At the LDA level, C3Si in Pmma, no. 51 ((001)-plane biaxial strain: +1.5%) shows an energy relative to the unstrained cell of 6.928 meV/atom and a mean in-plane stress, positive in tension of 9.088 GPa.
According to PET-OMat-S (machine-learned potential), Tl2InBr4Cl in I4mm (remark: doubtful: it relaxed to a cell whose proportions differ from the given one's by over 8%; without LO-TO splitting) has a highest zone-center phonon frequency of 294 cm-1.
At the PET-OMat-S (machine-learned potential) level, IrNiGe2 in P21/c, no. 14 ((001)-plane biaxial strain: -0.75%) shows a volume of 14.7 Å³/atom.
Experimentally, HgS (P3221) at ambient pressure has a volume of 23.55 Å³/atom (diffraction). At the rev-vdW-DF2 level, cinnabar (HgS) in P3221 (at 2 GPa) shows a volume of 22.6 Å³/atom.
At the r²SCAN level, InV3 in P4/mmm, no. 123 shows a bulk modulus of 152 GPa.
At the PBEsol level, Ta3Hf2Cr3C8 in P2/m, no. 10 (uniaxial strain ε = +4.5% along [001]) shows a longest distance from Ta to its first shell of neighbours of 2.238 Å and a mean transverse strain of -1.030 %.
According to GLLB-SC, silicon(IV) oxide in Cc, no. 9 (+3% shear, axes [010] and [001]) (remark: doubtful) has a hole mass (harmonic mean over directions) of 2.565 m_e.
At the HSE06 level, AgMn4C2As in P-6m2, no. 187 (remark: doubtful; without LO-TO splitting) shows a highest zone-center phonon frequency of 473 cm-1.
In experiments on unstrained MgGeO3 (Pbca), the highest zone-centre phonon is 903 cm⁻¹ (powder, micro-Raman spectroscopy). At the r²SCAN level, orthoenstatite-type magnesium metagermanate (-2.25% biaxial (001) strain at constant perpendicular cell length) (remark: without LO-TO splitting) shows a highest zone-center phonon frequency of 950 cm-1.
At the r²SCAN+rVV10 level, Nb4TaN5 in R-3m, no. 166 (under 6 GPa) shows a density of states within about 0.2 eV of the Fermi level of 0.444 states/eV per atom.
At the r²SCAN level, Ga2IrO6 in Pnnm, no. 58 shows a volume of 10.8 Å³/atom.
At the GW (G0W0 from r²SCAN) level, SnK2Cl4I2 in I4/mmm, no. 139 shows a computed smallest direct gap of 3.747 eV and a median energy of the optical transitions of 10.38 eV.